Calculated properties

Ti2Si [P-62m]; r²SCAN; ab-plane electron-phonon resistivity at 300 K: 68.05 μΩ cm; phonon-limited electrical resistivity ρc at 300 K: 12.77 μΩ cm; dimensionless electron–phonon coupling λel-ph: 0.175; electron mean free path at 300 K: 8.489 nm
Zr2CO [R-3m]; r²SCAN; ab-plane electron-phonon resistivity at 300 K: 12.98 μΩ cm; phonon-limited electrical resistivity ρc at 300 K: 43.86 μΩ cm; dimensionless electron–phonon coupling λel-ph: 0.474; electron mean free path at 300 K: 7.561 nm
C6Nb2Ta3Ti [P3m1]; r²SCAN; ab-plane electron-phonon resistivity at 300 K: 24.15 μΩ cm; phonon-limited electrical resistivity ρc at 300 K: 24.56 μΩ cm; dimensionless electron–phonon coupling λel-ph: 0.832; electron mean free path at 300 K: 3.748 nm
SiTaZr [P4/nmm]; r²SCAN; ab-plane electron-phonon resistivity at 300 K: 11.32 μΩ cm; phonon-limited electrical resistivity ρc at 300 K: 37.20 μΩ cm; dimensionless electron–phonon coupling λel-ph: 0.233; electron mean free path at 300 K: 12.07 nm
Pt5Ag3 [R-3m]; r²SCAN; ab-plane electron-phonon resistivity at 300 K: 7.369 μΩ cm; phonon-limited electrical resistivity ρc at 300 K: 9.657 μΩ cm; dimensionless electron–phonon coupling λel-ph: 0.259; electron mean free path at 300 K: 11.48 nm
Mo3Ta4 [P6/mmm]; r²SCAN; ab-plane electron-phonon resistivity at 300 K: 54.41 μΩ cm; phonon-limited electrical resistivity ρc at 300 K: 48.62 μΩ cm; dimensionless electron–phonon coupling λel-ph: 0.779; electron mean free path at 300 K: 2.962 nm
CaLuS2 [P4/mmm]; r²SCAN; ab-plane electron-phonon resistivity at 300 K: 21.55 μΩ cm; phonon-limited electrical resistivity ρc at 300 K: 16.54 μΩ cm; dimensionless electron–phonon coupling λel-ph: 0.379; electron mean free path at 300 K: 9.290 nm
rutile O2Ru; PBEsol; ab-plane electron-phonon resistivity at 300 K: 38.58 μΩ cm; phonon-limited electrical resistivity ρc at 300 K: 40.38 μΩ cm; dimensionless electron–phonon coupling λel-ph: 0.902; electron mean free path at 300 K: 4.356 nm [measured: resistivity 50 μΩ cm (approximate value), resistivity 36 μΩ cm (along c, 295 K, AC four-probe)]
HfZr2Cu [P4/mmm], on the lattice of HfZr2Ag; PBEsol; ab-plane electron-phonon resistivity at 300 K: 37.27 μΩ cm; phonon-limited electrical resistivity ρc at 300 K: 51.33 μΩ cm; dimensionless electron–phonon coupling λel-ph: 0.300; electron mean free path at 300 K: 5.791 nm
BePd2 [I4/mmm]; r²SCAN; ab-plane electron-phonon resistivity at 300 K: 2.979 μΩ cm; phonon-limited electrical resistivity ρc at 300 K: 4.846 μΩ cm; dimensionless electron–phonon coupling λel-ph: 0.171; electron mean free path at 300 K: 28.54 nm
NbPt3 [P63/mmc], on the lattice of NbIr3; r²SCAN; ab-plane electron-phonon resistivity at 300 K: 39.53 μΩ cm; phonon-limited electrical resistivity ρc at 300 K: 42.29 μΩ cm; dimensionless electron–phonon coupling λel-ph: 0.396; electron mean free path at 300 K: 6.881 nm
NOTa4 [I-4m2]; r²SCAN; ab-plane electron-phonon resistivity at 300 K: 21.59 μΩ cm; phonon-limited electrical resistivity ρc at 300 K: 28.03 μΩ cm; dimensionless electron–phonon coupling λel-ph: 0.534; electron mean free path at 300 K: 5.911 nm
AlBaGeZn2 [I4mm], lattice fixed to that of BaZn2GeSi; PBEsol; ab-plane electron-phonon resistivity at 300 K: 24.07 μΩ cm; phonon-limited electrical resistivity ρc at 300 K: 23.80 μΩ cm; dimensionless electron–phonon coupling λel-ph: 0.469; electron mean free path at 300 K: 7.093 nm
T′-La2CuO4 [I4/mmm], +1% biaxial strain in the (001) plane; r²SCAN; ab-plane electron-phonon resistivity at 300 K: 25.96 μΩ cm; dimensionless electron–phonon coupling λel-ph: 0.219; electron mean free path at 300 K: 10.35 nm
Al5Sr2Zn3 [P-4m2]; r²SCAN; ab-plane electron-phonon resistivity at 300 K: 15.22 μΩ cm; phonon-limited electrical resistivity ρc at 300 K: 31.45 μΩ cm; dimensionless electron–phonon coupling λel-ph: 0.394; electron mean free path at 300 K: 9.210 nm
AlCaMgSi2 [I-4m2], lattice fixed to that of CaMgGa2Al; r²SCAN; ab-plane electron-phonon resistivity at 300 K: 61.34 μΩ cm; phonon-limited electrical resistivity ρc at 300 K: 21.05 μΩ cm; dimensionless electron–phonon coupling λel-ph: 0.739; electron mean free path at 300 K: 4.684 nm